First-principles data

| Crystal | Symmetry | System | Functional | Calculated bandgap energy [eV] | lab value |
|---|---|---|---|---|---|
| alpha-aluminum(001) | - | film 10.0 angstroms in thickness | LDA | 0.00 | bulk Al (Fm-3m): band gap 0 eV (a metal, no gap) |
| Cd3HgZnTe5 | Cm | (010) surface, 6.8 Å film | PBE0@PBE | 2.79 | - |
| monoclinic silicon carbide(100) | C2/m, monoclinic | film 14.9 angstroms in thickness | HSE06 | 1.39 | bulk SiC (4H, P63mc): band gap 3.26 eV (below 5 K) |
| Al2B2N2SbAs | Pmm2 | - | HSE06 | 0.62 | - |
| monoclinic Hf2N2O(001) | C2/c, monoclinic | film 9.6 angstroms in thickness | PBE0@PBE | 2.41 | - |
| tetragonal aluminum tantalate(100) | I-4m2, tetragonal | film 5.7 angstroms in thickness | HSE06@PBE | 3.80 | - |
| orthorhombic Y2AlN3 (yttrium aluminum nitride) | Immm, orthorhombic | - | HSE06 | 1.67 | - |
| Sn2Si2S2Te3Se3 | - | 2D form | r2SCAN | 0.00 | - |
| orthorhombic TaW2Mo2 intermetallic | Fmm2, orthorhombic | - | PBE | 0.00 | - |
| α-quartz germanium dioxide(0001) | - | film 9.6 angstroms in thickness | HSE06@PBE | 5.11 | bulk GeO2 (hexagonal, quartz type, P3121): band gap 6.6 eV |
| LaLuO3 | P3m1 | (11-20) surface, 7.5 Å film | PBE | 2.80 | LaLuO3 (Pnma): optical gap 5.6 eV (at an unstated temperature, on a single crystal) |
| orthorhombic hafnium titanate | Pmn21, orthorhombic | - | PBE | 3.45 | HfTiO4 (orthorhombic, Pbcn): optical gap 3.42 eV (film, annealed, indirect allowed transition, XPS Hf:Ti 0.38:0.62, optical absorption) |